crystal & symmetry & case & method & result & measured \\
\hline
rhombohedral Cs$_{4}$(CN)Br$_{3}$ & R3m & - & HSE06 hybrid DFT & calculated band-gap energy 5.70 eV & - \\
trigonal MnNi$_{2}$Al$_{3}$ intermetallic & P$\bar{3}$m1 & (0001) slab & r2SCAN meta-GGA & surface energy 1.69 J/m^2 & - \\
monoclinic Ag$_{2}$CuO(SeO$_{3}$) & P2$_{1}$/m & - & r²SCAN+rVV10 & formation energy per atom -0.56 eV per atom & - \\
rhombohedral Mg$_{2}$Al$_{2}$C$_{2}$S & R$\bar{3}$m & - & derived from diffusion Monte Carlo on cohesion (with LDA's fixed nodes) and from the RPA on formation and cohesion (on r²SCAN's orbitals) & RPA underestimate of E$_{coh}$ 0.25 eV per atom & - \\
trigonal tantalum nitride (Ta$_{3}$N$_{2}$) & P321 & - & r2SCAN meta-GGA & net spin moment 0.00 μB/atom & - \\
tetragonal YThAu$_{2}$InSn & P$\bar{4}$m2 & - & r2SCAN meta-GGA & net spin moment 0.00 μB/atom & - \\
hexagonal zirconium osmium silicide (ZrOsSi) & P$\bar{6}$2m & (20$\bar{2}$1) slab & r2SCAN meta-GGA & surface energy 2.32 J/m^2 & - \\
tetragonal tantalum iron phosphide (TaFe$_{4}$P$_{2}$) & P4$_{2}$/mnm & - & r²SCAN with spin-orbit coupling, self-consistent & MCA constant K from self-consistent r2SCAN calculations -0.43 MJ/m³; MCA energy per magnetic atom calculated self-consistently with r²SCAN -0.056 meV & - \\
cubic titanium cobalt arsenide (TiCo$_{2}$As) & Fm$\bar{3}$m & - & r2SCAN meta-GGA & bulk modulus B 177 GPa & - \\
Sc2RhIr11Sn2B2 & P4/mmm & - & r2SCAN meta-GGA & shear modulus G 131 GPa; E-modulus 338 GPa & - \\
cubic LiTaIrAl intermetallic & F$\bar{4}$3m & - & r2SCAN meta-GGA & net spin moment 0.00 μB/atom & - \\
InTaF6 & R-3 & - & r2SCAN meta-GGA & formation energy per atom -3.14 eV per atom & - \\
monoclinic barium lanthanum copper arsenide (Ba$_{3}$LaCuAs$_{4}$) & P2/c & - & r2SCAN meta-GGA & formation energy per atom -1.24 eV per atom & - \\
cubic zinc cobalt molybdenum sulfide (Zn$_{2}$Co$_{3}$MoS$_{8}$) & P$\bar{4}$3m & - & r2SCAN meta-GGA & calculated band-gap energy 0.55 eV & - \\
(0 1 0)-oriented wurtzite-derived Mg$_{2}$SbN$_{3}$ surface & - & - & r²SCAN+rVV10 & surface energy 1.69 J/m^2 & - \\
Ca2YP & I4/mmm & - & r2SCAN meta-GGA & largest atom-resolved magnetic moment 0.07 μB; μ_0M_s 0.00 T; modulus of the electron spin polarization P(E$_{F}$) 0.00 %; lowest energy among non-FM spin configurations, referenced to FM -28 meV per magnetic atom & - \\
Ge2SiO6 & P42/mnm & - & HSE06 hybrid DFT & calculated band-gap energy 4.82 eV & - \\
rhombohedral Ta$_{5}$BN$_{2}$ & R$\bar{3}$m & - & r2SCAN meta-GGA & atomic volume 12.9 Å^3/atom & - \\
trigonal nickel hafnium sulfide (NiHfS$_{3}$) & P$\bar{3}$1c & - & r²SCAN+rVV10 & formation energy per atom -1.22 eV per atom & - \\
trigonal magnesium silicide (MgSi$_{5}$) & P31m & - & r2SCAN meta-GGA & atomic volume 20.0 Å^3/atom & - \\
CsEuMgF6 & Imma & - & GGA-PBEsol & PBEsol band gap excluding f states (at the Hubbard-I valence) 6.4 eV & - \\
cubic TiPtPb intermetallic & F$\bar{4}$3m & - & r2SCAN meta-GGA & net spin moment 0.00 μB/atom & - \\
tetragonal BaCdOS & I$\bar{4}$m2 & - & r2SCAN meta-GGA & atomic volume 22.0 Å^3/atom & - \\
(1 1 0)-oriented CsCl-type NiAl surface & - & ISPIN = 1 & r2SCAN meta-GGA & work function 4.84 eV & work function = 4.8 eV (single crystal, (110) face) \\
Ti7MnC8 & Fm-3m & - & r2SCAN meta-GGA & shear modulus G 195 GPa; E-modulus 469 GPa & - \\
trigonal indium tin oxide (In$_{2}$SnO$_{2}$) & P$\bar{3}$ & - & r²SCAN+rVV10 & formation energy per atom -1.19 eV per atom & - \\
monoclinic copper hafnium tantalum telluride (CuHfTaTe$_{5}$) & C2/m & - & r²SCAN+rVV10 & D$_{calc}$ 7.72 g cm⁻³; formation energy ΔE$_{cp}$ relative to the most competing phases 34 meV per atom; cohesive energy of the solid 4.50 eV per atom; total DOS at the Fermi energy 0.17 per eV per atom & - \\
cubic Ti$_{4}$CoNi intermetallic & F$\bar{4}$3m & - & r2SCAN meta-GGA & formation energy per atom -0.26 eV per atom & - \\
tetragonal zinc indium nitride (Zn$_{3}$In$_{2}$N$_{4}$) & P4$_{2}$/nmc & - & r2SCAN meta-GGA & formation energy per atom 0.10 eV per atom & - \\
Ni2GaAs & Pmn21 & - & a search for other structures (r²SCAN, from learned potentials' guesses) & energy difference E(lowest other structure found) − E(crystal) 1 meV per atom & - \\
monoclinic gadolinium iridium oxide (Gd$_{2}$IrO$_{5}$) & C2/m & - & r²SCAN+rVV10 & D$_{calc}$ 8.86 g cm⁻³; formation energy ΔE$_{cp}$ relative to the most competing phases 43 meV per atom; cohesive energy of the solid 6.51 eV per atom; total DOS at the Fermi energy 0.07 per eV per atom & - \\
trigonal molybdenum chromium boride (MoCrB$_{4}$) & P3m1 & double counting: fixed, bands: r2scan, kelvin: 600 & r²SCAN+DMFT at 600 K with a fixed double counting, paramagnetic & paramagnetic DMFT band gap 0.0 eV; DMFT mass enhancement 1/Z 1.40; Sommerfeld parameter γ per f.u. in dynamical mean-field theory (DMFT) 9.4 mJ/(mol K²); largest long-lived local moment along one axis in paramagnetic DMFT 0.73 μB; maximum DMFT instantaneous local moment √⟨m_z²⟩ 2.06 μB & - \\